First-principles data

In₃Nd₁₀Te₃ [P-62m] by r²SCAN -> volume per atom 31.4 A^3/atom
Al₃Fe₂ [I4/mmm] by r²SCAN -> volume per atom 12.4 A^3/atom
Sn₅S₆ [C2/m] by r2SCAN+rVV10 -> volume per atom 24.3 A^3/atom
phenacite-type Ge₃N₄ by r²SCAN -> volume per atom 12.3 A^3/atom
Na₂Cs₂B₁₀O₁₇ [C2/c] by r2SCAN+rVV10 -> volume per atom 11.9 A^3/atom [lab value: volume 12.22 Å³/atom (diffraction)]
TlBa₂Li₂ [C2/c] by r²SCAN -> volume per atom 36.0 A^3/atom
Sr₂VO₉P₂ [Cc] by r2SCAN+U -> volume per atom 12.1 A^3/atom
BaV10O17 [C2/c] by r2SCAN+U -> volume per atom 10.8 A^3/atom